H₆MnO₃F₃ (space group No. 160) by r2SCAN -> total magnetic moment per atom 0.31 μ_B/atom
C₅H₅NO₃S (space group No. 14), at p = 1.5 GPa by HSE06+D3 -> electron effective mass m* 1.86 mₑ
InTlK₂Sb₂ (space group No. 8) by TPSSh -> calculated minimum direct energy gap 0.708 eV
Co₂Mn₂Y (space group No. 139), constrained to the YTi₂Co₂ lattice by PBEsol+DMFT -> maximum dynamically screened moment of a d shell in the paramagnetic state 3.208 Bohr magnetons, instantaneous d-shell moment (maximum over sites) 3.453 Bohr magnetons
Zn₈S₆TeSe (space group No. 6) by N12-SX -> calculated E_g 1.87 eV
Pd7PbP2 (space group I4/mmm), -1.2% biaxial strain in the (001) plane by WC (remark: doubtful) -> density of states within about 0.2 eV of the Fermi energy 0.427 states/eV per atom
Al₅NiCo (space group No. 160) by PET-OMat-S (machine-learned potential) -> minimum optical phonon frequency ω_min at the Γ point (imaginary modes negative) 57.89 cm⁻¹
CdCu₂GeTe₄ (space group No. 1) by PBEsol -> formation enthalpy -0.06 eV atom⁻¹
C₄H₇BrINTe₂ (space group No. 9), at p = 6 GPa by HSE06 -> electron effective mass m* 1.42 mₑ
Hg₂CdMgSe₄ (space group No. 156), 10% unlike-species pairs, P3m1 ordering by SCAN+rVV10 (remark: doubtful: it includes the strain energy of another functional's geometry) -> relative energy vs. the P3m1 ordering with 20% heteroatomic pairs -1.310 meV per atom
TlCdLi₂ (space group No. 216) by PET-OMAD-S (machine-learned potential) -> minimum optical phonon frequency ω_min at the Γ point (imaginary modes negative) 109.1 cm⁻¹
WCo4Al (space group F-43m) by MACE-MPA-0 (machine-learned potential) -> longitudinal sound velocity v_l (polycrystalline) 5.553 km s⁻¹, polycrystalline transverse sound velocity 2.810 km s⁻¹, Debye characteristic temperature from elastic data 413.7 K
C₁₈H₁₅IF₃NO (space group No. 1) by HSE06+D3(BJ) -> calculated E_g 4.45 eV
Al₂LuScO₆ (space group No. 164) by PBEsol -> c13 152.2 GPa, c33 305.4 GPa, c44 135.5 GPa, ν_H 0.287, longitudinal sound velocity v_l (polycrystalline) 7.637 km s⁻¹, polycrystalline transverse sound velocity 4.171 km s⁻¹
GaInB₂P₄ (space group No. 1) by PBE0 -> calculated minimum direct energy gap 1.948 eV
TaNiSr₂O₆ (space group No. 225), ISPIN = 1 by r2SCAN+rVV10 -> calculated E_g 0.00 eV
TiZrBa₂O₆ (space group No. 123) by HSE06 -> calculated E_g 3.26 eV [lab value: TiZrBa2O6 (alloy, Pm-3m): band gap 3.3 eV (diffuse reflectance)]
scheelite-type WSrO₄, -3% uniaxial strain parallel to [110] by mBJ (remark: doubtful) -> hole eff. mass (directional harmonic avg.) 2.901 mₑ
TiFe₃Bi₃CaO₁₂ (space group No. 146) by HSE06 -> mean atomic volume 12.3 Å³/atom
Bi₄SrBaO₁₂ (space group No. 12), (001) in-plane biaxial strain of -1.6% by optPBE-vdW -> electron effective mass m* 0.42 mₑ
Ti₂WS₂Te₄ (space group No. 156) by rev-vdW-DF2 -> mean atomic volume 23.9 Å³/atom
In₂Cu₂Au (space group No. 107) by r2SCAN -> mean atomic volume 17.8 Å³/atom
CmPd₃ (space group No. 221), +3% uniaxial strain parallel to [110] by PBEsol+SOC -> total magnetic moment per atom 0.00 μ_B/atom
Ta7Co6 (space group R-3m), +1% uniaxial strain along [0001] by PBEsol -> mean atomic volume 14.0 Å³/atom
cubic Hf₃N₄ (space group No. 220), (110) in-plane biaxial strain of -3% by rMS-RPBEl -> calculated minimum direct energy gap 1.093 eV [lab value: unstrained Hf3N4 (I-43d): band gap 1.8 eV (at an unstated temperature, by x-ray absorption and emission)]
BiNaBaS₃ (space group No. 11) by r2SCAN -> electron effective mass m* 0.33 mₑ
CuRuCaSi₂ (space group No. 119), (001) in-plane biaxial strain of -1% by PET-OMat-S (machine-learned potential) -> mean atomic volume 16.4 Å³/atom
IrCu4Ag (space group P3m1), +3% uniaxial strain along [11-20] by r2SCAN -> a-axis length 2.642 Å, c 12.83 Å, mass per unit volume 11.62 g/cc, average nearest-neighbour interatomic distance 2.549 Å, shortest Ir–neighbor distance in the first coordination shell 2.625 Å, longest Ir–neighbour distance in the first coordination sphere 2.924 Å
Zn₅Ag (space group No. 65), -2.25% uniaxial deformation along [010], cell otherwise fixed by rev-vdW-DF2 -> calculated E_g 0.00 eV
Ga₃CuAs₂Se₂ (space group No. 115) by rev-vdW-DF2 (remark: without LO-TO splitting) -> highest Γ-point phonon frequency 267 cm⁻¹
C10H9BrN2O (space group P-1) by r2SCAN+D3(BJ) -> mean atomic volume 10.1 Å³/atom
In₄Ir₂Mn (space group No. 166) by PBEsol (remark: not the ground state; without LO-TO splitting) -> highest Γ-point phonon frequency 202 cm⁻¹